cubic perovskite CoF$_{3}$K
functional: PBE+D3
highest phonon at Γ with LO-TO splitting: 479 cm⁻¹

Ba$_{6}$Ge$_{25}$ (space group P4$_{1}$32)
functional: revPBE
volume: 26.9 Å³ per atom

B$_{10}$Ba$_{2}$O$_{17}$ (space group P$\bar{1}$)
functional: MS2
remark: it relaxed far from the starting structure
formation energy: -2.63 eV per atom

Heusler GeLiPd$_{2}$
functional: RPBE
longitudinal speed of sound: 4.21 km/s
transverse speed of sound: 1.87 km/s
Debye temperature: 245 K
measured: Debye temperature = 244 K (from the heat capacity's T³ term, on a polycrystal)

fluorite-type CoSi$_{2}$ (space group Fm$\bar{3}$m)
functional: DFT-r2SCAN
lattice constant a: 5.315 Å
measured: a = 5.37 Å (CaF2 type)

Eu$_{3}$In$_{2}$P$_{4}$ (space group Pnnm), cell and ions relaxed in r2SCAN+rVV10
functional: DFT-HSE06
calculated least direct gap: 0.26 eV
measured: band gap = 0.5 eV (approximate, from Eg/2kT fit over 130-300 K, resistivity vs temperature)

Rb2ZrF6 (space group P-3m1)
functional: HSEsol
formation energy: -3.56 eV per atom

IrSn2 (space group Fm-3m)
functional: DFT (LDA)
lattice constant a: 6.303 Å
measured: a = 6.34 Å (fluorite, 298 K)

magnesite (CMgO$_{3}$)
functional: r²SCANh
static dielectric constant: 6.4
measured: static permittivity = 8.1 (291 K, at 200 kHz)

sillenite Bi$_{12}$GeO$_{20}$
functional: B3LYP
static dielectric constant: 67.9
measured: static permittivity = 40

chalcopyrite CdGeP2 (space group I-42d), on the r2SCAN structure
functional: DFT-PBEsol
remark: on the structure from r²SCAN
electronic permittivity: 12.9
measured: electronic permittivity = 9.85 (chalcopyrite)

orthorhombic PdS$_{2}$ (space group Pbca)
functional: r²SCANh
formation energy: -0.39 eV per atom
measured: formation enthalpy = -0.281 eV/atom (298 K)

GaTe$_{2}$Tl (space group I4/mcm)
functional: HSE06+D3
volume: 28.8 Å³ per atom
measured: volume = 30.48 Å³/atom (diffraction)

tetragonal STl (space group I4/mcm)
functional: BLYP
volume: 31.1 Å³ per atom
measured: volume = 25.76 Å³/atom (diffraction)

rhombohedral Bi
functional: DFT-PBEsol
isotropic shear modulus: 17.9 GPa
isotropic Young's modulus: 46.7 GPa
isotropic Poisson's ratio: 0.303
elastic constant C11: 82.0 GPa
elastic constant C12: 26.5 GPa
elastic constant C13: 27.7 GPa
measured: shear modulus = 12 GPa, Young's modulus = 32 GPa (in tension), Poisson's ratio = 0.33 (293 K, isotropic solid), C11 = 63.7 GPa (single crystal, 295 K), C12 = 24.9 GPa (trigonal, single crystal, 298 K, adiabatic), C13 = 24.7 GPa (single crystal, 295 K)

Ba$_{2}$InTe$_{5}$Y (space group Cmc2$_{1}$)
functional: HSE06, corrected for spin-orbit coupling
calculated least direct gap: 1.20 eV
measured: band gap = 1.36 eV (powder, diffuse reflectance)